First-principles data

1. CuGdOSe [P4/nmm], +0.75% uniaxial strain along [100]: HSE06 (remark: without LO-TO splitting) top zone-centre optical mode 500 cm-1
2. Au3Pt [C2/m]: MACE-MPA-0 (machine-learned potential) lowest zone-center optical phonon frequency (negative if imaginary) 60.28 cm-1
3. CuRhMo3Ti3 [R3]: PET-MAD-S 1.6 (machine-learned potential) volume per atom 14.9 Å^3/atom
4. AlIn3P2As2 [Amm2]: HSE06 computed band-gap energy 1.29 eV
5. Sn4NiPd [P4/mmm], at 2 GPa: vdW-DF3-opt1 N(E) within ~0.2 eV of EF 0.436 states/eV per atom
6. PbSn [P4/mmm]: PBEsol isotropic aggregate VS 1.093 km/s, θD from elastic constants 120.8 K
7. Tl2TeSeO6F2 [Pm]: SevenNet-l3i5+D3(BJ) (machine-learned potential) heat of formation -1.08 eV/atom
8. Ir [R-3m]: PBEsol isotropic aggregate VP 5.340 km/s, isotropic aggregate VS 2.913 km/s, θD from elastic constants 400.2 K; vs experiment: Ir (Fm-3m): longitudinal speed of sound 5.444 km/s (298 K, quasi-isotropic); Ir (fcc, Fm-3m): transverse speed of sound 3050 m/s, or 3.05 km/s; Ir (phase not stated): Debye temperature 420 K (mostly from low-temperature calorimetry)
9. AlYN2 [P3m1]: r2SCAN effective mass of electrons 0.26 m0
10. zinc monoxide [P3m1]: r2SCAN computed smallest direct gap 1.137 eV; vs experiment: ZnO (P63mc): band gap 3.3 eV (298 K)
11. YCo2SiAs [Fmm2]: r2SCAN magnetic moment per atom 0.29 μB per atom
12. Zn3MgNa2KRbP4 [Cm]: LDA (remark: doubtful: it includes the strain energy of another functional's geometry) formation energy referenced to the Fmm2 phases of K2Na2MgZn3P4 and Rb2Na2MgZn3P4 3.236 meV per atom
13. ZnPt2Rh [Cmmm]: HSEsol lowest zone-center optical phonon frequency (negative if imaginary) 74.40 cm-1
14. BiCa2Ba2Te2Br [I4/mmm]: HSE06 (remark: doubtful: the cell and its end members may not have kept one structure) formation energy referenced to the I4/mmm phases of Ba4BiTe2Br and Ca4BiTe2Br 61.52 meV per atom
15. Rb4Br3I [Cmmm]: HSE06 effective mass of electrons 0.37 m0
16. In3GaAl2N6 [P3m1], +2.4% biaxial strain in the (0001) plane: PET-OMAD-S (machine-learned potential) volume per atom 13.5 Å^3/atom
17. Sc4Au3In [R-3m]: r2SCAN length of lattice vector a 4.840 Å, cell length c 23.75 Å, density 9.155 g/cm3, average nearest-neighbor distance 2.885 Å, shortest bond length from In to its first coordination sphere 3.015 Å, maximum distance from In to its first-shell neighbors 3.300 Å
18. MgP [I4/mmm]: HSE06 computed band-gap energy 0.69 eV
19. herzenbergite (stannous sulfide), at 3 GPa: PET-OMAD-S (machine-learned potential) volume per atom 21.8 Å^3/atom; vs experiment: SnS (Pnma) at ambient pressure: volume 24.54 Å³/atom (diffraction)
20. Na3H2F [Immm]: r2SCAN hole effective mass mh* harmonically averaged over directions 1.732 m0
21. Zn2MgSe3 [I-4m2], -2% biaxial strain in the (001) plane: optPBE-vdW computed band-gap energy 1.51 eV
22. copper disulphide [Pnnm]: PBEsol electrical resistivity at 300 K 19.1 μΩ·cm
23. Ga4PAs2Sb [I-42m]: WC hole effective mass mh* harmonically averaged over directions 0.070 m0
24. Sn2Zn2S3Se [R3m]: r2SCAN (remark: doubtful: it relaxed to a cell whose proportions differ from the given one's by over 8%) lowest zone-center optical phonon frequency (negative if imaginary) 13.99 cm-1, average high-frequency dielectric constant 6.252, polarization-averaged long-wavelength refractive index 2.500